Within MS2, D022 titanium trialuminide is found to have a calculated band gap of 0.0 eV. In the lab, TiAl3 (phase not stated) shows a band gap of 0 eV (metallic, no gap).

cubic CoCs₃F₆ (Fm-3m) was studied in AM05 (remark: not the ground state), where its net magnetic moment equals 0.4 μB per atom.

HfWSi (F-43m) was studied in DFT (PBE), where its calculated band gap equals 0.0 eV.

Within DFT (PBE), cubic platinum (Fm-3m) is found to have a volume of 16 Å³ per atom. In the lab, it shows a volume of 15.09 Å³/atom (diffraction).

Within DFT (PBE), GeSi3O8 (C2/m) is found to have a volume of 8 Å³ per atom.

Within PET-OMat-S (machine-learned potential), HfVO4 (Cmmm) (-1.5% uniaxial strain along [001]) is found to have a volume of 11 Å³ per atom.

monoclinic ordered Si₀.₅Ge₂.₅N₄ (Pm) (-0.75% [001] uniaxial strain) was studied in PBE+D2, where its calculated smallest direct gap equals 2.622 eV.

Ge2SbGaTe5 (P3m1) (+0.75% biaxial strain in the (0001) plane) was studied in rev-vdW-DF2, where its lattice constant a equals 4.223 Å, its lattice constant c equals 16.64 Å, its density equals 6.298 g/cm³, its mean distance to the nearest neighbour equals 2.935 Å, its shortest distance from Sb to its first shell of neighbours equals 3.008 Å and its longest distance from Sb to its first shell of neighbours equals 3.193 Å.

alpha-gallium nitride (biaxially strained by +0.5% in the (0001) plane) was studied in DFT (PBE), where its mean electronic relative permittivity equals 5.804 and its long-wavelength refractive index (mean over directions) equals 2.409. Experimentally, unstrained GaN (P63mc) has an electronic permittivity of 5.3. Experimentally, unstrained GaN (hexagonal, P63mc) has a refractive index of 2.4.

orthorhombic AgBiO₂ (Pmc2₁) (biaxially strained by -2% in the (001) plane) was studied in DFT (PBE), where its calculated band gap equals 0.8 eV.

Within PET-OMAD-S (machine-learned potential), In4PAs3 (I-42m) is found to have an elastic constant C44 of 36.25 GPa, a Poisson's ratio (Hill average) of 0.291, a Vickers hardness (empirical estimate) of 4.058 GPa, a longitudinal speed of sound in a polycrystal of 4.113 km/s, a transverse speed of sound in a polycrystal of 2.232 km/s and an elastic Debye temperature of 245.6 K.

Within DFT (PBEsol), tetragonal AlCoMnNi (P4mm) is found to have a density of states within about 0.2 eV of the Fermi level of 0.488 states/eV per atom, a mean Fermi velocity of 3.661 10⁵ m/s, a spin polarisation near the Fermi level of 32.17 % and a largest spin moment on one atom of 3.131 μB.

Within WC, cubic tellurium (Pm-3m) (remark: doubtful: it includes the strain energy of another functional's geometry) is found to have an energy relative to the P3121 structure of 25.47 meV/atom.

Within PBE+D3(BJ), ilmenite zinc metastannate (pressure: 4.5 GPa) is found to have a calculated band gap of 1.7 eV. When ZnSnO3 (R-3) at ambient pressure is measured, the optical gap is 3.7 eV (at an unstated temperature, by optical absorption).

monoclinic Ag₃In₃SbSn (Pm) (biaxially strained by -2.4% in the (010) plane) was studied in DFT (PBE), where its volume equals 24 Å³ per atom.

Within r2SCAN meta-GGA, Cs2AuSbBr6 (P4/mmm) (remark: doubtful) is found to have a density of states at the Fermi level of 0.164 states/eV per atom.

cubic perovskite strontium hafnate was studied in DFT-LDA, where its calculated smallest direct gap equals 3.945 eV. In experiments on SrHfO3 (Pnma), the band gap is 6.1 eV (film, spectroscopic ellipsometry).

hexagonal CuGa₆Ir (P-6m2) (pressure: 4 GPa) was studied in PET-MAD-S 1.6 (machine-learned potential), where its volume equals 16 Å³ per atom.

Within PBE+U, hexagonal B₂Fe₈GdTm (P6/mmm) is found to have a lattice constant a of 5.053 Å and a lattice constant c of 7.041 Å.

Within DFT (PBE), tetragonal C₂HfW (P4/mmm) is found to have an elastic constant C13 of 113.1 GPa, an elastic constant C33 of 686.0 GPa, an elastic constant C44 of 176.2 GPa, a Poisson's ratio (Hill average) of 0.226, a longitudinal speed of sound in a polycrystal of 6.308 km/s and a transverse speed of sound in a polycrystal of 3.752 km/s.

Within DFT (PBEsol), ZnSiN2 (R3m) (+3% biaxial strain in the (10-10) plane) is found to have an energy relative to the unstrained cell of 18.83 meV/atom and a mean in-plane stress, positive in tension of 9.601 GPa.

Within DFT (PBEsol), monoclinic Al₅N₆Sc (C2/m) (+2% [010] uniaxial strain) is found to have a static dielectric constant of 26.

tetragonal CaGe₂Pd₂ (I4/mmm) (biaxially strained by -1.5% in the (001) plane) was studied in DFT (PBE), where its density of states within about 0.2 eV of the Fermi level equals 0.536 states/eV per atom and its mean in-plane stress, positive in tension equals -1.149 GPa.

Within LAK, orthorhombic ordered PdGe₀.₅Si₀.₅ (C222) is found to have a density of states within about 0.2 eV of the Fermi level of 0.345 states/eV per atom and a mean Fermi velocity of 5.887 10⁵ m/s.